Rb4HCl3 (Imma)
functional: PET-OMat-S (machine-learned potential)
Hill shear modulus: 7.71 GPa
E<sub>VRH</sub>: 19.35 GPa
highest Gamma-point phonon wavenumber of the calculated cell: 537.3 cm-1
ΔE vs. P4/mmm order: -1.675 meV/atom
ν<sub>H</sub>: 0.255
longitudinal acoustic velocity (polycrystalline average): 2.999 km s⁻¹

hexagonal-diamond Ge
functional: Tersoff (force field)
Hill shear modulus: 58.08 GPa
E<sub>VRH</sub>: 138.8 GPa
C<sub>11</sub>: 156.7 GPa
C<sub>12</sub>: 39.39 GPa
C<sub>13</sub>: 31.25 GPa
C<sub>33</sub>: 164.9 GPa
measured: Ge (Fd-3m): shear modulus 54.6 GPa, Young's modulus 128 GPa

W<sub>3</sub>Ti<sub>2</sub> (#12)
functional: PET-MAD-S 1.6 (machine-learned potential)
Hill shear modulus: 70.09 GPa
E<sub>VRH</sub>: 187.4 GPa

Ca2AsCl (P3m1)
functional: PBE+D3
Hill shear modulus: 7.87 GPa
E<sub>VRH</sub>: 22.01 GPa
C<sub>11</sub>: 62.68 GPa
C<sub>12</sub>: 21.37 GPa
C<sub>13</sub>: 22.50 GPa

rutile SnO2 (P42/mnm)
functional: DFT-LDA
Hill shear modulus: 47.19 GPa
E<sub>VRH</sub>: 130.9 GPa
C<sub>11</sub>: 194.8 GPa
C<sub>12</sub>: 194.4 GPa
C<sub>13</sub>: 151.5 GPa
measured: shear modulus 101.8 GPa (cassiterite (rutile structure), 298 K, isotropic average), Young's modulus 263 GPa (298 K), C11 261.7 GPa (cassiterite (rutile structure), 298 K), C12 177 GPa (single crystal, ultrasonic pulse superposition), C13 155.5 GPa (single crystal)

Ge4SSe2Te (Cm)
functional: PET-OMat-S (machine-learned potential)
Hill shear modulus: 18.56 GPa
E<sub>VRH</sub>: 46.67 GPa
ν<sub>H</sub>: 0.257
longitudinal acoustic velocity (polycrystalline average): 3.320 km s⁻¹
polycrystalline shear wave velocity: 1.898 km s⁻¹
Debye temperature Θ<sub>D</sub> from the average sound velocity: 216.2 K

KLaSn<sub>2</sub>O<sub>6</sub> (#25)
functional: DFT (PBE)
Hill shear modulus: 78.80 GPa
E<sub>VRH</sub>: 196.3 GPa
ν<sub>H</sub>: 0.245
longitudinal acoustic velocity (polycrystalline average): 6.173 km s⁻¹
polycrystalline shear wave velocity: 3.585 km s⁻¹

Hf<sub>2</sub>N<sub>2</sub>O (#139)
functional: SevenNet-0 (machine-learned potential)
Hill shear modulus: 26.30 GPa
E<sub>VRH</sub>: 74.02 GPa
ν<sub>H</sub>: 0.407
longitudinal acoustic velocity (polycrystalline average): 4.685 km s⁻¹
polycrystalline shear wave velocity: 1.855 km s⁻¹
Debye temperature Θ<sub>D</sub> from the average sound velocity: 241.4 K

Cd5Se4Te (I-4m2)
functional: PET-OMat-S (machine-learned potential)
Hill shear modulus: 15.16 GPa
E<sub>VRH</sub>: 40.61 GPa
C<sub>11</sub>: 67.10 GPa
C<sub>12</sub>: 23.80 GPa
C<sub>13</sub>: 36.02 GPa
C<sub>33</sub>: 53.80 GPa

Nb<sub>2</sub>CSi (#166)
functional: PET-OMat-S (machine-learned potential)
Hill shear modulus: 36.53 GPa
E<sub>VRH</sub>: 102.6 GPa
C<sub>11</sub>: 250.6 GPa
C<sub>12</sub>: 121.8 GPa
C<sub>13</sub>: 164.4 GPa
C<sub>33</sub>: 207.4 GPa

ScCo6InN2 (P4/mmm)
functional: PET-OMat-S (machine-learned potential)
Hill shear modulus: 80.80 GPa
E<sub>VRH</sub>: 209.6 GPa
C<sub>11</sub>: 291.0 GPa
C<sub>12</sub>: 112.5 GPa
C<sub>13</sub>: 112.8 GPa
C<sub>33</sub>: 289.5 GPa

NaCl-type SnS
functional: DFT (PBEsol)
Hill shear modulus: 33.25 GPa
E<sub>VRH</sub>: 84.33 GPa
C<sub>11</sub>: 152.9 GPa
C<sub>12</sub>: 14.50 GPa
C<sub>44</sub>: 19.36 GPa
ν<sub>H</sub>: 0.268
measured: SnS (Pnma): shear modulus 23.11 GPa (polycrystal, 97% dense, ultrasonic speeds), Young's modulus 39.6 GPa (ultrasonic pulse echo), Poisson's ratio 0.37 (ultrasonic pulse echo)

FePt<sub>2</sub>Pd (#123)
functional: PET-OMat-S (machine-learned potential)
remark: not the ground state
Hill shear modulus: 74.65 GPa
E<sub>VRH</sub>: 197.2 GPa
C<sub>11</sub>: 243.5 GPa
C<sub>12</sub>: 157.0 GPa
C<sub>13</sub>: 149.6 GPa
C<sub>33</sub>: 251.6 GPa

ordered Si<sub>0.5</sub>Ge<sub>0.5</sub> (#44)
functional: GFN1-xTB (tight binding)
Hill shear modulus: 39.19 GPa
E<sub>VRH</sub>: 100.4 GPa
ν<sub>H</sub>: 0.281
Vickers hardness predicted by an empirical model: 5.918 GPa
longitudinal acoustic velocity (polycrystalline average): 5.969 km s⁻¹

Na<sub>6</sub>Se<sub>5</sub>O (#143)
functional: MACE-MPA-0 (machine-learned potential)
remark: doubtful
Hill shear modulus: 9.39 GPa
E<sub>VRH</sub>: 24.34 GPa
ν<sub>H</sub>: 0.297
longitudinal acoustic velocity (polycrystalline average): 3.311 km s⁻¹
polycrystalline shear wave velocity: 1.780 km s⁻¹
Debye temperature Θ<sub>D</sub> from the average sound velocity: 200.7 K

zinc-blende SnC (F-43m)
functional: PBEsol+D3
Hill shear modulus: 89.75 GPa
E<sub>VRH</sub>: 222.0 GPa
C<sub>11</sub>: 216.9 GPa
C<sub>12</sub>: 102.4 GPa
C<sub>44</sub>: 121.3 GPa

CoPd<sub>3</sub>Ge<sub>2</sub>Si<sub>2</sub> (#6)
functional: PET-OMat-S (machine-learned potential)
Hill shear modulus: 53.41 GPa
E<sub>VRH</sub>: 142.2 GPa

CaTaO3 (Pm-3m), on the lattice of SrTaO3
functional: MACE-MPA-0 (machine-learned potential)
Hill shear modulus: 51.40 GPa
E<sub>VRH</sub>: 139.5 GPa
C<sub>11</sub>: 321.9 GPa
C<sub>12</sub>: 83.04 GPa
C<sub>44</sub>: 26.86 GPa
ν<sub>H</sub>: 0.357

ordered Cd<sub>0.5</sub>Hg<sub>0.5</sub>S<sub>0.875</sub>Se<sub>0.125</sub> (#6)
functional: Stillinger-Weber (force field)
Hill shear modulus: 31.10 GPa
E<sub>VRH</sub>: 80.07 GPa
ν<sub>H</sub>: 0.287
longitudinal acoustic velocity (polycrystalline average): 4.044 km s⁻¹
polycrystalline shear wave velocity: 2.209 km s⁻¹
Debye temperature Θ<sub>D</sub> from the average sound velocity: 249.8 K

TiWSi4 (Amm2)
functional: PET-MAD-S 1.6 (machine-learned potential)
Hill shear modulus: 94.71 GPa
E<sub>VRH</sub>: 237.2 GPa
ν<sub>H</sub>: 0.252
longitudinal acoustic velocity (polycrystalline average): 6.423 km s⁻¹
polycrystalline shear wave velocity: 3.699 km s⁻¹
Debye temperature Θ<sub>D</sub> from the average sound velocity: 510.4 K

CoNiF<sub>4</sub> (#65)
functional: MACE-MPA-0 (machine-learned potential)
Hill shear modulus: 40.29 GPa
E<sub>VRH</sub>: 105.9 GPa

LaLuO3 (C2/m)
functional: MACE-MPA-0+D3(BJ) (machine-learned potential)
Hill shear modulus: 41.66 GPa
E<sub>VRH</sub>: 112.9 GPa
ν<sub>H</sub>: 0.355
longitudinal acoustic velocity (polycrystalline average): 4.722 km s⁻¹
polycrystalline shear wave velocity: 2.238 km s⁻¹
Debye temperature Θ<sub>D</sub> from the average sound velocity: 307.8 K

ZrNbSi<sub>4</sub> (#38)
functional: SevenNet-0 (machine-learned potential)
Hill shear modulus: 52.83 GPa
E<sub>VRH</sub>: 141.5 GPa

Fe<sub>2</sub>CoGa (#123)
functional: PET-OMat-S (machine-learned potential)
Hill shear modulus: 61.51 GPa
E<sub>VRH</sub>: 161.6 GPa
C<sub>11</sub>: 174.2 GPa
C<sub>12</sub>: 138.8 GPa
C<sub>13</sub>: 111.8 GPa
C<sub>33</sub>: 228.5 GPa

Mn<sub>3</sub>Ga (#223)
functional: SevenNet-l3i5 (machine-learned potential)
remark: not the ground state
Hill shear modulus: 71.52 GPa
E<sub>VRH</sub>: 193.6 GPa
C<sub>11</sub>: 324.9 GPa
C<sub>12</sub>: 168.3 GPa
C<sub>44</sub>: 67.34 GPa
ν<sub>H</sub>: 0.354

ordered CsSnBr<sub>1.5</sub>I<sub>1.5</sub> (#47)
functional: MACE-MPA-0+D3(BJ) (machine-learned potential)
Hill shear modulus: 9.25 GPa
E<sub>VRH</sub>: 23.97 GPa
ν<sub>H</sub>: 0.296
longitudinal acoustic velocity (polycrystalline average): 2.721 km s⁻¹
polycrystalline shear wave velocity: 1.464 km s⁻¹
Debye temperature Θ<sub>D</sub> from the average sound velocity: 138.6 K

Sc2ZrAs2S2 (Pmmm)
functional: SevenNet-l3i5 (machine-learned potential)
Hill shear modulus: 41.88 GPa
E<sub>VRH</sub>: 108.5 GPa
ν<sub>H</sub>: 0.295
longitudinal acoustic velocity (polycrystalline average): 5.756 km s⁻¹
polycrystalline shear wave velocity: 3.105 km s⁻¹
Debye temperature Θ<sub>D</sub> from the average sound velocity: 370.7 K

TaSi<sub>2</sub>CGe<sub>2</sub> (#156)
functional: PET-MAD-S 1.6 (machine-learned potential)
Hill shear modulus: 44.28 GPa
E<sub>VRH</sub>: 118.1 GPa
C<sub>11</sub>: 185.4 GPa
C<sub>12</sub>: 76.58 GPa
C<sub>13</sub>: 84.75 GPa
C<sub>33</sub>: 200.2 GPa

CoPdNi<sub>2</sub>Ge<sub>4</sub> (#6)
functional: PET-OMat-S (machine-learned potential)
Hill shear modulus: 54.13 GPa
E<sub>VRH</sub>: 143.6 GPa

ordered AgGa<sub>0.5</sub>Al<sub>0.5</sub>Te<sub>2</sub> (#82)
functional: PET-MAD-S 1.6 (machine-learned potential)
Hill shear modulus: 16.80 GPa
E<sub>VRH</sub>: 44.88 GPa
C<sub>11</sub>: 61.24 GPa
C<sub>12</sub>: 40.16 GPa
C<sub>13</sub>: 38.28 GPa
C<sub>33</sub>: 55.13 GPa

fluorite-type AuGa<sub>2</sub>
functional: CHGNet 0.3.0 (machine-learned potential)
Hill shear modulus: 3.81 GPa
E<sub>VRH</sub>: 11.22 GPa
C<sub>11</sub>: 74.66 GPa
C<sub>12</sub>: 68.81 GPa
C<sub>44</sub>: 4.55 GPa
ν<sub>H</sub>: 0.474

Lu<sub>3</sub>InN<sub>4</sub> (#15)
functional: PET-MAD-S 1.6 (machine-learned potential)
Hill shear modulus: 124.8 GPa
E<sub>VRH</sub>: 299.4 GPa
highest Gamma-point phonon wavenumber of the calculated cell: 590.3 cm-1
energy measured from that of the C2/m ordering with an unlike-pair fraction of 42%: 0.433 meV/atom